r²SCAN+rVV10 gives RbMgNbO4 in P21/m a ΔE_f of -2.8 eV per atom.
DFT-r2SCAN gives V2Ba2Na3Se8 in P1, triclinic a magnetic moment per atom of 0.1 μ_B/atom.
r²SCAN+rVV10 predicts that YBC2N2 in R-3m has a theoretical density of 2.85 g/cc, a signed distance to the hull of all other phases (positive above) of 926 meV/atom, a cohesive energy (E_coh) of 6.17 eV per atom and a DOS at the Fermi level of 0.08 per eV per atom.
DD-r²SCANH with spin-orbit coupling gives NaYO2 (sodium yttrium oxide) in C2/c, monoclinic a theoretical energy gap of 7.5 eV.
DFT-r2SCAN predicts that RbFe2P2O8 in I-4, tetragonal has a theoretical density of 2.70 g/cc, a signed distance to the hull of all other phases (positive above) of 50 meV/atom, a cohesive energy (E_coh) of 5.17 eV per atom and a DOS at the Fermi level of 0.81 per eV per atom.
r²SCAN+U predicts that Mg(BF4)F in Cmc21 has a ΔE_f of -3.4 eV per atom.
r²SCAN+rVV10 gives Ge2As2Te5 in Cm, monoclinic a volume per atom of 28 Å³/atom.
r²SCAN+U predicts that VLiRb2F6 in Fm-3m, cubic has a theoretical density of 4.13 g/cc and a signed distance to the hull of all other phases (positive above) of -13 meV/atom.
DFT-r2SCAN gives Cu4NaTeSe3 in P-6m2, hexagonal a magnetic moment per atom of 0.0 μ_B/atom.
DFT-r2SCAN predicts that Pa2SrO6 in Pnma, orthorhombic has a ΔE_f of -3.8 eV per atom.
DFT-HSE06 gives BeSrB2C in Pnma, orthorhombic a theoretical minimum vertical gap between the valence and conduction bands of 1.10 eV.
DFT-r2SCAN predicts that HfCoGeTe2 in P4/nmm, tetragonal (remark: the magnetic order is undecided) has a highest magnetic moment on any atom of 1.90 μB, a J_s of 0.19 T, a magnitude of the spin polarization at the Fermi level of 23 % and a magnetic energy difference ΔE = E_other − E_FM (lowest-energy other order) of 0.0 meV per magnetic atom.
In the lab, CdCs3Br5 (I4/mcm) shows a volume of 40.29 Å³/atom (diffraction). r²SCAN+rVV10 gives CdCs3Br5 in I4/mcm, tetragonal a volume per atom of 39 Å³/atom.
r²SCAN+rVV10 predicts that vacancy-ordered double perovskite Rb2HfBr6 in Fm-3m has a theoretical density of 4.66 g/cc, a signed distance to the hull of all other phases (positive above) of -83 meV/atom and a cohesive energy (E_coh) of 3.78 eV per atom.
DFT-r2SCAN gives Zn14Co3Y2 in R-3m, rhombohedral a theoretical density of 7.47 g/cc, a signed distance to the hull of all other phases (positive above) of 13 meV/atom, a cohesive energy (E_coh) of 2.51 eV per atom and a DOS at the Fermi level of 0.42 per eV per atom.
r²SCAN+rVV10 gives CrMn2O6 in C2/m, monoclinic a theoretical density of 5.17 g/cc, a signed distance to the hull of all other phases (positive above) of 13 meV/atom, a cohesive energy (E_coh) of 5.20 eV per atom and a DOS at the Fermi level of 0.14 per eV per atom.